DFT results

cubic VGaCs$_2$Br$_6$ (Fm$\bar{3}$m) / r²SCAN+U+rVV10 / formation enthalpy: -1.39 eV per atom
MgIr4Al3 (P4/mmm) / r2SCAN / formation enthalpy: -0.95 eV per atom
trigonal Rh$_2$Se$_3$ (P$\bar{3}$1c) / r2SCAN / formation enthalpy: -0.47 eV per atom
Mn2Rh4GaGe (R-3m) / r2SCAN / formation enthalpy: -0.66 eV per atom
Y2Ru5SnSi2 (P4/mbm) / r2SCAN / formation enthalpy: -0.69 eV per atom
trigonal Cr$_2$YBa$_2$F$_{11}$ (P3$_2$) / r²SCAN+U / formation enthalpy: -3.68 eV per atom
cubic Ni$_3$Sb (Pm$\bar{3}$m) / r2SCAN / formation enthalpy: -0.09 eV per atom; vs observed: Ni3Sb (δ, Pmmn): formation enthalpy -75.3 kJ/mol
monoclinic PuRb$_2$Te$_3$ (C2/m) / r²SCAN+rVV10 / formation enthalpy: -1.25 eV per atom
CsK3Ag2P2 (Pm) / r²SCAN+rVV10 / formation enthalpy: -0.42 eV per atom
orthorhombic RhMgPr (Pnma) / r2SCAN / formation enthalpy: -0.59 eV per atom
AlHS (Pnnm) / r²SCAN+rVV10 / formation enthalpy: -0.69 eV per atom
YNbNi (Pmmn) / r2SCAN / formation enthalpy: -0.16 eV per atom
hexagonal Fe$_2$Gd$_2$I (P6$_3$/mmc) / r2SCAN / formation enthalpy: -0.45 eV per atom
monoclinic La$_3$PTe$_2$ (C2/c) / r²SCAN+rVV10 / formation enthalpy: -1.87 eV per atom
orthorhombic Pd$_5$Co$_3$ (Cmmm) / r2SCAN / formation enthalpy: 0.02 eV per atom
orthorhombic YCa$_{14}$Ba (Amm2) / r2SCAN / formation enthalpy: 0.04 eV per atom
monoclinic UCdK$_2$Te$_4$ (P2/m) / r²SCAN+rVV10 / formation enthalpy: -1.00 eV per atom
ScMgZnGa (F-43m) / r2SCAN / formation enthalpy: -0.38 eV per atom
monoclinic V$_6$Mg$_2$Cu$_8$BaO$_{26}$ (Pm) / r2SCAN / formation enthalpy: -1.99 eV per atom
monoclinic cesium sodium lanthanum chloride (Cs$_2$NaLaCl$_6$) (C2/m) / r²SCAN+rVV10 / formation enthalpy: -2.53 eV per atom; vs observed: Cs2NaLaCl6 (ideal cryolite (elpasolite), cubic, Fm-3m): formation enthalpy -2391 kJ/mol (single crystal, 298 K, solution calorimetry with thermochemical cycle)
orthorhombic ScSbTe (Pnma) / r²SCAN+rVV10 / formation enthalpy: -0.99 eV per atom
SrCaPdO3 (Imm2) / r2SCAN / formation enthalpy: -2.30 eV per atom
Pt2RhIn (I-4m2) / r2SCAN / formation enthalpy: -0.31 eV per atom
tetragonal Al$_5$ZrSc$_2$ (I4/mmm) / r2SCAN / formation enthalpy: -0.49 eV per atom